Computed values

Within HSEsol, V3Cu in Cmmm (at 20 GPa) (remark: without LO-TO splitting) is found to have a top zone-centre optical mode of 316 cm-1. Within DFT-LDA, Ag₂HPS₄ in P1 (remark: doubtful: it includes the strain energy of another functional's geometry) is found to have a ΔEf of -0.3 eV per atom. Within DFT (PBEsol), Ag₂BeI₃Br in Cm is found to have an atomic volume of 32 Å³/atom. SrO₂ in C2/c was studied in r2SCAN meta-GGA, where its ΔEf equals -2.1 eV per atom. As measured, SrO2 (I4/mmm) has a formation enthalpy of -633.4 kJ/mol, or -2.188 eV/atom (298 K). Ge₈SSe₃Te₄ in R3̄m was studied in r2SCAN meta-GGA (remark: doubtful: the gap is so narrow that the bands may be inverted), where its directionally averaged hole effective mass (harmonic mean) equals 0.021 m_0. Within DFT-LDA, Al₂WTa in Pm is found to have an atomic volume of 15 Å³/atom. Within r2SCAN meta-GGA, Ga₂Al₄SbAs₅ in R3 is found to have a ΔEf of -0.5 eV per atom. Within TM, CuTiHf in I4mm is found to have a density of states within about 0.2 eV of the Fermi energy of 0.568 states/eV per atom and a Fermi-surface average of vF of 3.188 10⁵ m/s. Within r2SCAN meta-GGA, Cd4S2SeTe in Amm2 (remark: without LO-TO splitting) is found to have a top zone-centre optical mode of 263 cm-1. Si₄CGe₃ in Amm2 was studied in DFT (PBEsol), where its density of states within about 0.2 eV of the Fermi energy equals 0.092 states/eV per atom. Within DFT-LDA, KF₃ in R3̄m is found to have a computed bandgap of 2.3 eV. Within r2SCAN meta-GGA, TiHfB₄ in Pmmm is found to have a crystal density of 8.071 g/cm3, an average nearest-neighbor distance of 1.985 angstrom, a length of lattice vector a of 3.085 angstrom, a b of 3.369 angstrom, a unit-cell parameter c of 5.336 angstrom and an average distance from the Ti site to its 12 nearest neighbors of 2.438 angstrom. L21 AlFeCo₂ was studied in optB88-vdW, where its density of states within about 0.2 eV of the Fermi energy equals 0.289 states/eV per atom, its Fermi-surface average of vF equals 5.893 10⁵ m/s, its spin polarization ratio near the Fermi energy equals 48.10 % and its maximum local spin moment equals 2.693 μB. Experimentally, CoFe0.5Al0.5 (Pm-3m) has an ordered moment of 2.68 μB (film, 10 nm, for Fe, 300 K, XMCD sum rules). RbAg3Te2 in P-3m1 (-0.8% biaxial strain in the (0001) plane) was studied in DFT (PBEsol), where its atomic volume equals 34 Å³/atom. In the lab, unstrained RbAg3Te2 (C2/m) shows a volume of 28.47 Å³/atom (diffraction). Within HSE12s, In₂Ti₆N in P3̄m1 (in the unit cell of Ti₆Al₂N) is found to have a computed bandgap of 0.0 eV. Within DFT-LDA, SbGaS3 in R3c is found to have an average electron effective mass of 1.11 m_0. Within r²SCAN+rVV10, PdNiMnO₆ in P312 (remark: without LO-TO splitting) is found to have a top zone-centre optical mode of 623 cm-1. Ti2W in I4/mmm (-3% biaxial strain in the (001) plane) was studied in DFT (PBEsol) (remark: without LO-TO splitting), where its top zone-centre optical mode equals 269 cm-1. Cu5NiSn3Sb3 in R3 was studied in TPSS, where its density of states within about 0.4 eV of the Fermi energy equals 0.399 states/eV per atom. Within HSE06 hybrid DFT, SnTaSe₂ in P6̄m2 is found to have a single-crystal elastic constant C13 of 18.95 GPa, a single-crystal elastic constant C33 of 163.1 GPa, a single-crystal elastic constant C44 of 8.42 GPa and a ν_VRH of 0.324. Within HSE06 hybrid DFT, NbMoCN in R3m is found to have a lowest zone-center optical phonon frequency (negative if imaginary) of 166.3 cm-1. 4H-SnS₂ ([0001]–[11̄00] shear strain: +1.8%) was studied in HSE06+D3 (remark: without LO-TO splitting), where its top zone-centre optical mode equals 371 cm-1. Measurements on unstrained SnS2 (P-3m1) find a highest zone-centre phonon of 339 cm⁻¹ (single crystal, room-temperature far-infrared reflectivity). Within DFT (PBEsol), Ta₄Si₃Ge in C2/m is found to have a θD from elastic constants of 323.4 K. Within r2SCAN meta-GGA, AlZnRhIr in F4̄3m ((110)-plane biaxial strain: -2.4%, cell clamped out of plane) (remark: without LO-TO splitting) is found to have a top zone-centre optical mode of 358 cm-1.